First-principles data

With PBEsol, we obtain for an Al dopant on a Ga site ($\mathrm{Al_{Ga}}$) (site 2 of 4) in InGa$_{2}$N$_{3}$ in P3m1 (1/12 substitution) a cell parameter a of 3.288 Å, a unit cell dimension c of 16.20 Å, an avg. dopant–NN distance (4 neighbors) of 1.932 Å and a per-atom volume change ΔV/V$_{0}$ of -0.416 %. Calculations on a neutral Sn-on-Te antisite defect ($\mathrm{Sn_{Te}}$) (site 2 of 2) in ordered SnSTe$_{0.5}$Se$_{0.5}$ in P3m1 (supercell of 36 atoms) with LDA yield a density of states within about 0.4 eV of the Fermi energy of 0.297 states/eV per atom. Calculations on the (11-20) surface plane of ordered Ge$_{0.5}$SiSn$_{0.5}$C in P3m1 (film 5.2 angstroms in thickness) with r²SCAN yield a work function φ of 4.78 eV. Calculations on the (001) surface of rock-salt MgSe in Fm-3m (8.2 Å film) with PET-MAD-S 1.6 (machine-learned potential) yield a surface energy γ of 0.44 J/m2. With HSE06, we obtain for Janus SnSSe in P3m1 (under +0.75% of biaxial strain in the (0001) plane) a calculated largest spacing between adjacent energy levels near the Fermi level of 1.429 eV and a calculated energy of the lowest unoccupied state relative to the highest occupied state of 1.429 eV. In the lab, SnSSe (alloy, P-3m1) shows a band gap of 1.59 eV (nanostructure, diffuse reflectance). Calculations on Si$_{2}$GeN$_{4}$ in P1 with PW91 (remark: doubtful: it includes the strain energy of another functional's geometry) yield a formation enthalpy of -0.81 eV atom⁻¹. With PBE, we obtain for TiHfCN in P4/mmm a volume of 11.2 Å³/atom. Calculations on ordered Zr$_{0.5}$Ti$_{0.5}$PtTe$_{4}$ in P2/m with r²SCAN+D3(BJ) yield a cell parameter a of 6.870 Å, a lattice parameter b of 3.963 Å, a unit cell dimension c of 11.99 Å and a conventional unit-cell parameter β of 90.05 °. With PBEsol, we obtain for a neutral vacant Al site ($\mathrm{Va_{Al}}$) (5-fold site) in BaAl$_{4}$ in I4/mmm (biaxially strained by +1.5% in the (001) plane, cell of 25 atoms) a density of states within about 0.4 eV of the Fermi energy of 0.342 states/eV per atom. With PBE+D3(BJ), we obtain for a Ga dopant on a Cd site ($\mathrm{Ga_{Cd}}$) in α-cadmium(II) sulfate in Pmn2$_{1}$ (1/4 substitution) (remark: doubtful) a total spin moment per cell of 0.333 μB and a maximum local spin moment of 0.257 μB. Calculations on a neutral vacant Fe site ($\mathrm{Va_{Fe}}$) in MnP-type iron monophosphide in Pnma (iron-rich, 32 atoms/cell) with PBEsol yield a formation energy E$_{f}$ of 1.89 eV. Calculations on a neutral vacant Zr site ($\mathrm{Va_{Zr}}$) in Mg$_{2}$ZrO$_{4}$ in Imma (supercell of 28 atoms) with r²SCAN yield a total spin moment per cell of 4 μB and a maximum local spin moment of 0.691 μB. With HSE06, we obtain for the (100) surface plane of Ga$_{3}$PSb$_{2}$ in I-4m2 (film 8.5 angstroms in thickness) an ionization potential of 4.95 eV. With r²SCAN, we obtain for the (11-20) surface of AlBAsSb in R3m (5.8 Å film) an ionization potential of 4.30 eV. With rSCAN, we obtain for a neutral vacant N site ($\mathrm{Va_{N}}$) in willemite-II silicon nitride (nitrogen-rich, 28 atoms/cell) (remark: doubtful: it includes the strain energy of another functional's geometry) a formation energy E$_{f}$ of 5.84 eV. Calculations on CsNiCl3-type caesium cadmium bromide with PET-OMat-S (machine-learned potential) yield a volume of 37.6 Å³/atom. In the lab, CsCdBr3 (P63mc) shows a volume of 34.87 Å³/atom (293 K, diffraction). Calculations on the (001) surface plane of rocksalt magnesium sulphide (film 12.9 angstroms in thickness) with RPBE+D3 yield a conduction band minimum below the vacuum level of 2.50 eV. Calculations on the (100) surface plane of NiCuAl in I4mm (film 4.4 angstroms in thickness) with PBEsol (remark: doubtful) yield a density of states within about 0.2 eV of the Fermi energy of 0.557 states/eV per atom. With PET-OMAD-S (machine-learned potential), we obtain for bct indium (remark: doubtful: it relaxed to a cell whose proportions differ from the given one's by over 8%) a volume of 25.6 Å³/atom. In the lab, it shows a volume of 25.49 Å³/atom (diffraction). With PET-MAD-S 1.6 (machine-learned potential), we obtain for a neutral Nb vacancy in NbP in I41md (36-atom cell, P-rich) a formation energy E$_{f}$ of 1.06 eV. Calculations on Mn$_{2}$IrPt in C2/m with PET-OMat-S (machine-learned potential) (remark: not the ground state) yield a volume of 12.7 Å³/atom. Calculations on GeBi$_{2}$S$_{2}$Te$_{2}$ in R3m with HSE06 (remark: doubtful: the gap is so narrow that the bands may be crossed or inverted) yield a calculated band gap of 0.10 eV. Calculations on PtAu in P4/mmm with PET-MAD-S 1.6 (machine-learned potential) yield a bulk modulus K of 172 GPa. With PBE, we obtain for ordered Ba$_{0.5}$Sr$_{1.5}$InTaO$_{6}$ in I4mm (remark: doubtful) an average electron effective mass of 0.46 m_0.